{"formula": "B2 uranium arsenide", "xc": "rVV10", "formation enthalpy [eV atom⁻¹]": -0.65, "measured": "UAs (Fm-3m): formation enthalpy -234.3 kJ/mol (298.15 K, National Bureau of Standards selected thermochemical value)"}
{"formula": "NbS2 (niobium disulfide)", "sg": "P63/mmc, hexagonal", "xc": "rev-vdW-DF2", "formation enthalpy [eV atom⁻¹]": -1.21, "measured": "NbS2 (phase not stated): formation enthalpy -356 kJ/mol (298.15 K)"}
{"formula": "Ni2Sr2SiGe5", "sg": "Amm2, orthorhombic", "xc": "GGA-PBEsol", "formation enthalpy [eV atom⁻¹]": -0.52}
{"formula": "VTaN2", "sg": "P-3m1, trigonal", "xc": "r²SCAN", "formation enthalpy [eV atom⁻¹]": -1.13}
{"formula": "SnCdTlKS4", "sg": "I222, orthorhombic", "xc": "SCAN", "remark": "doubtful: it includes the strain energy of another functional's geometry", "formation enthalpy [eV atom⁻¹]": -0.78}
{"formula": "SrCaHf2O6", "sg": "P4/mmm", "xc": "GGA-PBEsol", "formation enthalpy [eV atom⁻¹]": -3.31}
{"formula": "SrZrSe3 (strontium zirconium selenide)", "sg": "Pnma, orthorhombic", "xc": "PET-OMAD-S (machine-learned potential)", "formation enthalpy [eV atom⁻¹]": -1.63}
{"formula": "Ge3P4", "sg": "P-43m", "xc": "r²SCAN", "formation enthalpy [eV atom⁻¹]": 0.03}
{"formula": "AlFeMnMo", "sg": "F-43m, cubic", "xc": "PET-OMat-S (machine-learned potential)", "formation enthalpy [eV atom⁻¹]": -0.23}
{"formula": "LuSbO4", "sg": "P21/c", "xc": "HSE", "formation enthalpy [eV atom⁻¹]": -2.44}
{"formula": "SnGe3SSe3", "sg": "Cm, monoclinic", "xc": "GGA-PBEsol", "formation enthalpy [eV atom⁻¹]": -0.29}
{"formula": "orthorhombic cesium lead bromide", "xc": "PET-OMat-S (machine-learned potential)", "formation enthalpy [eV atom⁻¹]": -1.46}
{"formula": "IrMoTaSc", "sg": "F-43m, cubic", "xc": "PET-OMat-S (machine-learned potential)", "formation enthalpy [eV atom⁻¹]": -0.45}
{"formula": "ZnN6", "sg": "C2, monoclinic", "xc": "AM05", "remark": "doubtful: it includes the strain energy of another functional's geometry", "formation enthalpy [eV atom⁻¹]": 0.37, "measured": "ZnN6 (phase not stated): formation enthalpy 52 kcal/mol (298.15 K)"}
{"formula": "Ta2Ti2BiSb", "sg": "I4mm", "xc": "RPA@r2SCAN", "formation enthalpy [eV atom⁻¹]": -0.03}
{"formula": "Mg2PdY3", "sg": "P4/mmm, tetragonal", "xc": "r²SCAN", "formation enthalpy [eV atom⁻¹]": -0.38}
{"formula": "PdCo9Fe2", "sg": "P3m1, trigonal", "xc": "MS-PBEl", "remark": "doubtful: it includes the strain energy of another functional's geometry", "formation enthalpy [eV atom⁻¹]": 0.05}
{"formula": "PdCo2Fe2Ni2", "sg": "Pm, monoclinic", "case": "Pm configuration, 42% heteroatomic pairs", "xc": "MACE-MPA-0 (machine-learned potential)", "formation enthalpy [eV atom⁻¹]": 0.07}
{"formula": "Si4CGe3", "sg": "P3m1, trigonal", "xc": "MS1", "formation enthalpy [eV atom⁻¹]": 0.31}
{"formula": "KAgCdS2", "sg": "P2/c", "xc": "r²SCAN", "formation enthalpy [eV atom⁻¹]": -0.81}
{"formula": "Cu3Ag5", "sg": "P2/m, monoclinic", "xc": "GGA-PBEsol", "formation enthalpy [eV atom⁻¹]": 0.07}
{"formula": "NbSi3C4", "sg": "R3m, rhombohedral", "xc": "HSE", "remark": "doubtful: it includes the strain energy of another functional's geometry", "formation enthalpy [eV atom⁻¹]": -0.07}
{"formula": "Zr4MnPdP2", "sg": "Pm", "xc": "GGA-PBEsol", "formation enthalpy [eV atom⁻¹]": -0.93}
{"formula": "Mo3Pt4Co", "sg": "Cmm2", "xc": "OFR2", "formation enthalpy [eV atom⁻¹]": -0.15}